Sr2Cu3O4Cl2 (#139) / PBEsol (remark: doubtful) / N(E) within ~0.4 eV of EF: 0.249 states/eV per atom / largest local spin magnetic moment μ_spin: 0.453 μB [experiment: ordered moment = 0.4 μB (single crystal, for Cu, 10 K, neutron diffraction)]
cubic perovskite CsPbF3, -0.75% biaxial strain parallel to (001) / LDA / volume per atom: 21 A^3/atom [experiment: unstrained CsPbF3 (Pm-3m): volume = 21.77 Å³/atom (diffraction)]
ZrCl4 (#13), +1.2% uniaxial strain parallel to [100] / PBE+D3(BJ) / lowest optical phonon frequency at Γ (imaginary shown as negative): 39.56 1/cm / mean high-frequency relative permittivity: 3.353 / n_avg (long-wavelength limit, mean over directions): 1.831
GeSi5N8 (#6), +0.8% biaxial strain parallel to (010) / LDA / volume per atom: 11 A^3/atom
Nb3CN2 (C2/m) / PBEsol / N(E) within ~0.4 eV of EF: 0.374 states/eV per atom
2H-WS2 (#194) / LDA / volume per atom: 17 A^3/atom [experiment: volume = 17.68 Å³/atom (diffraction)]
Ga3PAs2 (Pmm2), +2% biaxial strain in the (100) plane / GFN1-xTB (tight binding) / energy relative to the unstrained structure: 6.878 meV atom⁻¹ / average in-plane normal stress (+ tensile, − compressive): 2.321 GPa
In4SbAs3 (#156) / LDA / ΔEf: -0.2 eV/atom
YSc3InN5 (Cm), +2.4% uniaxial strain along [010] / LDA / volume per atom: 12 A^3/atom
Pt2Pd2GeSi3 (#6), P = 15 GPa / r2SCAN / unit-cell parameter a: 5.487 Å / b lattice parameter: 3.485 Å / lattice parameter c: 5.947 Å / crystal density: 11.10 g/cm3 / nearest-neighbor distance averaged over all atoms: 2.407 Å / minimum first-shell coordination distance d_min of Pt: 2.397 Å
Mg3Zn2Se5 (#71) / MACE-MPA-0 (machine-learned potential) (remark: without LO-TO splitting) / highest phonon wavenumber at q = 0 (without LO–TO splitting): 262 1/cm
Fe3Cu5 (#25) / MACE-MPA-0 (machine-learned potential) / bulk modulus K: 135 GPa